When Na₆GeS in P6̄m2, no. 187 is calculated with GGA-PBEsol, the volume is 25 Å^3/atom.
When Ag₃SeS₂ in P4/mmm, no. 123 is calculated with MACE-MPA-0 (machine-learned potential), the formation energy is 0.3 eV atom⁻¹.
When Bi2Sb2Se3Te3 in Cm (+1.12% shear strain between [001] and [010]) is calculated with PBE+D3(BJ), the strain energy per atom is 0.334 meV atom⁻¹ and the shear stress is 0.312 GPa.
We ran GGA-PBEsol on Pd4Bi3Sb in P-6m2 and found that its cell length a is 4.206 Å, its cell parameter along the c axis is 11.30 Å, its density is 11.26 g/cm3 and its average nearest-neighbor distance is 2.786 Å.
Experimentally, unstrained AlN (wurtzite, P63mc) has a band gap of 6.2 eV (300 K, direct). When wurtzite AlN in P63mc (+0.5% uniaxial strain along [1-100]) is calculated with GW (G0W0 from PBE), the theoretical band gap is 5.6 eV.
When ordered CdS₀.₅Se₀.₅ in P4̄m2, no. 115 is calculated with GGA-PBE, the cell length a is 4.277 Å, the cell parameter along the c axis is 6.049 Å, the density is 5.039 g/cm3, the average nearest-neighbor distance is 2.599 Å, the min. Cd–1NN distance is 2.578 Å and the largest Cd–ligand distance in the first coordination shell is 2.662 Å.
When ordered Sc₀.₅In₀.₅N in Pmn2₁, no. 31 (+1.6% axial strain in the [001] direction) is calculated with r2SCAN+D3(BJ) (remark: without LO-TO splitting), the highest Γ-point phonon frequency is 633 cm-1.
We ran r²SCAN on Sn₃Cu₁₂Sb in Pmm2, no. 25 and found that its volume is 14 Å^3/atom.
In experiments on unstrained Mg2SiO4 (Fd-3m), the volume is 9.36 Å³/atom (diffraction). When Mg2SiO4 in Fd-3m (-2.4% uniaxial strain along [110]) is calculated with rigid-ion Morse (force field), the volume is 10 Å^3/atom.
When Ni₄CoSi₁₀ in R3̄m, no. 166 (uniaxial strain ∥ [0001]: +1.5%, transverse dimensions constant) is calculated with rev-vdW-DF2, the mean density of states in a window of roughly ±0.4 eV centred on EF is 0.251 states/eV per atom.
We ran PET-MAD-S 1.6 (machine-learned potential) on MgCd2HgSe4 in Amm2 and found that its frequency of the lowest Γ-point optical mode (negative values denote imaginary frequencies) is 22.37 cm-1.
We ran r²SCAN on ordered Sn₀.₅Si₁.₅GeC in Pmm2, no. 25 and found that its volume is 17 Å^3/atom.
We ran PBE+D4 on AgKCl₂ in P3̄m1, no. 164 and found that its volume is 26 Å^3/atom.
We ran GGA-PBE on SnSb in P6₃/mmc, no. 194 (remark: doubtful) and found that its ΔE relative to P6̄m2 is -102.0 meV atom⁻¹.
We ran HSE06@PBE on a two-dimensional structure of PbSnSSe (biaxial strain ε∥ = +1.5%) and found that its theoretical min. direct gap is 1.220 eV.
When ordered Ga₀.₁₂₅Al₀.₈₇₅P in Pm, no. 6 (-1% axial strain in the [010] direction) is calculated with optB88-vdW, the hole effective mass mh* harmonically averaged over directions is 0.435 mₑ.